In experiments on unstrained RuSi (P213), the band gap is 0.26 eV (electrical transport). At the HISS level, orthorhombic RuSi [Pnma] (on the lattice of PtSi) shows a computed Eg of 0.0 eV.
According to rVV10, TiVI6 [P-31m] (on the lattice of ZrVI6) has a maximum spin magnetic moment on a single atom of 2.326 μ_B.
At the r²SCAN level, Sr2CuAl [R3m] shows a calculated density of 3.199 g cm⁻³, a mean nearest-neighbour (NN) spacing of 2.925 angstrom, a lattice parameter along the a axis of 4.402 angstrom, a c of 24.66 angstrom and an average Al-site bond length (3 nearest neighbors) of 2.542 angstrom.
According to MACE-MPA-0 (machine-learned potential), hexagonal Ti₃Ir₂NiGa₃ [P6̄2m] (remark: without LO-TO splitting) has a highest phonon wavenumber at q = 0 (without LO–TO splitting) of 232 cm^-1.
According to PBEsol+DMFT, tetragonal ZrTi₂AgN [P4/mmm] (-1% uniaxial strain along [110]) has a long-time d-shell moment in the paramagnet (maximum over sites) of 0.294 μ_B, a largest equal-time local magnetic moment of any d shell of 1.613 μ_B and a quasiparticle mass enhancement of 1.317.
At the GGA-PBEsol level, tetragonal LaCoSi [P4/nmm] shows a computed Eg of 0.0 eV.
According to SevenNet-l3i5 (machine-learned potential), monoclinic Lu₄HfZrN₆ [C2/m] has a VRH shear modulus G of 123.2 GPa, an isotropic Young's modulus in the Voigt–Reuss–Hill (VRH) scheme of 310.4 GPa, a frequency of the highest optical mode at Γ in the computed cell of 550.3 cm^-1, an energy relative to the composition-weighted average of Lu₂HfN₃ and Lu₂ZrN₃ in their P3̄m1 forms of -1.204 meV per atom, a Poisson's ratio (Voigt–Reuss–Hill average) of 0.259 and a longitudinal sound velocity vl (polycrystalline) of 5.768 km s⁻¹.
At the RS-DDH level, tetragonal YAlIn₂N₄ [P4̄2m] shows a computed Eg of 1.8 eV.
At the GGA-PBEsol level, tetragonal Pt₃Cu [I4/mmm] shows a density of states within about 0.2 eV of the Fermi energy of 1.234 states/eV per atom, a Drude plasma energy ħω_p averaged over directions of 4.946 eV, a basal-plane Drude plasma energy ħω_p of 5.208 eV, an intraband plasma energy for polarisation parallel to the c axis of 4.376 eV, a mean ρ0 × λ over crystal directions of 7.534 10⁻¹⁶ Ω m² and a basal-plane ρλ of 6.823 10⁻¹⁶ Ω m².
At the AM05 level, orthorhombic Be₂CdS₂Se [Cmc2₁] shows a mean atomic volume of 18 Å^3/atom.
According to r2SCAN+D3(BJ), trigonal HfZrTi₂S₈ [P3m1] (-1% uniaxial strain along [11-20]) has a computed smallest direct gap of 0.621 eV.
At the Tersoff (force field) level, monoclinic Ge₅Si₃ [Pm] (+2.4% biaxial strain in the (001) plane) shows an energy difference ΔE with respect to the unstrained lattice of 13.68 meV per atom and an average in-plane stress (tensile positive) of 4.075 GPa.
At the r2SCAN+rVV10 level, ScTiAu2 [P4/mmm] shows a density of states within about 0.2 eV of the Fermi energy of 0.676 states/eV per atom, an average Fermi velocity of 4.611 10⁵ m/s, a spin polarisation near the Fermi level of 15.33 % and a maximum spin magnetic moment on a single atom of 1.073 μ_B.
Measurements on Ga2O3 (β, C2/m) at ambient pressure find a smallest direct gap of 4.9 eV (ARPES). At the LAK level, β-Ga2O3 [C2/m] (at 15 GPa) shows a computed smallest direct gap of 3.901 eV.
According to MACE-MPA-0 (machine-learned potential), ZrPt6Al [P4/mmm] has a mean atomic volume of 16 Å^3/atom.
Measurements on unstrained SiO2 (rutile (stishovite), P42/mnm) find a highest zone-centre phonon of 967 cm⁻¹ (Raman scattering). According to non-SCC DFTB (tight binding), monoclinic SiO₂ [C2] (-2.4% biaxial strain in the (010) plane, other dimensions held) (remark: without LO-TO splitting) has a highest phonon wavenumber at q = 0 (without LO–TO splitting) of 1189 cm^-1.
According to r²SCAN, orthorhombic AgTlSe [Pnma] (-2.4% biaxial strain in the (010) plane) has an energy difference ΔE with respect to the unstrained lattice of 4.158 meV per atom and an average in-plane stress (tensile positive) of -1.148 GPa.
According to HISS, tetragonal VNb₂W₃ [P4/mmm] has a frequency of the lowest Γ-point optical mode (negative values denote imaginary frequencies) of 20.73 cm^-1.
At the GGA-PBEsol level, monoclinic Li₂LaBiSeS₃ [Pm] shows a longitudinal sound velocity vl (polycrystalline) of 3.574 km s⁻¹, a transverse elastic wave velocity in the polycrystal of 1.836 km s⁻¹ and a Debye temperature ΘD from the average sound velocity of 217.8 K.
According to HSE06, tetragonal Ti₃Ir₂Pt [P4/mmm] (-1.2% biaxial strain in the (001) plane) has a frequency of the lowest Γ-point optical mode (negative values denote imaginary frequencies) of 63.22 cm^-1.
As measured, unstrained KYS2 (R-3m) has a volume of 25.54 Å³/atom (293 K, diffraction). At the GGA-PBEsol level, rhombohedral KYS₂ [R3̄m] (-1% biaxial strain in the (11-20) plane) shows a mean atomic volume of 25 Å^3/atom.
At the r²SCAN level, AgIn [Cmcm] shows a mean atomic volume of 21 Å^3/atom.
At the GGA-PBEsol level, monoclinic ZrTiGe₂Si₂ [C2] shows a mean atomic volume of 16 Å^3/atom.
According to GGA-PBEsol, tetragonal Li₂HgSiTe₄ [I4̄2m] has a VRH shear modulus G of 10.03 GPa, an isotropic Young's modulus in the Voigt–Reuss–Hill (VRH) scheme of 27.02 GPa, an elastic stiffness coefficient c11 of 42.98 GPa, an elastic stiffness coefficient c12 of 28.95 GPa and an elastic stiffness coefficient c13 of 22.61 GPa.